First-principles data

We ran HSE on Cu2BeSiTe4 [I-4] and found that its total magnetic moment per atom is 0.00 μB/atom. When the (010) surface of RbPdCd3 [Imma] is calculated with r2SCAN+rVV10, the E_surf is 0.63 J m-2. When tetradymite-type Sb2Te2Se [R-3m] is calculated with rev-vdW-DF2, the ΔHf is -0.15 eV per atom. When tetragonal TiTa8 [No. 139] is calculated with r²SCAN, the B0 is 187 GPa. We ran r2SCANh on rhombohedral ZrSn15S32 [No. 166] and found that its computed band gap with SOC is 1.96 eV, its mass per unit volume is 4.26 g/cm^3 and its ΔE vs. competing phases is 17 meV per atom. When a neutral Co vacancy in TiCoPt2 [P4/mmm] (Co-rich) is calculated with r²SCAN, the defect formation enthalpy ΔHf is 1.41 eV. When monoclinic LaCu2O4 [No. 15] is calculated with HSE (remark: the magnetic order is undecided), the maximum local magnetic moment is 0.71 μB, the net magnetization is 0.00 T and the E(lowest non-FM order) − E(FM) is -1 meV per magnetic atom. When CaGe2O5 [Cmce] is calculated with r2SCAN+rVV10, the volume is 10.8 Å^3/atom. In experiments on CaGe2O5 (P1), the volume is 11.28 Å³/atom (diffraction). We ran G0W0 from r2SCAN on tetragonal KGaTe2 [No. 122] and found that its computed G₀W₀ quasiparticle band gap is 2.52 eV. When monoclinic Ba16HfSn7O32 [No. 12] is calculated with r2SCANh, the computed band gap Eg is 4.52 eV. We ran r²SCAN on the (010) surface of SnB4O7 [Pmn21] and found that its E_vac − E_VBM is 5.21 eV. We ran r²SCAN on TmAuAl2 [Cmcm] and found that its volume is 18.8 Å^3/atom.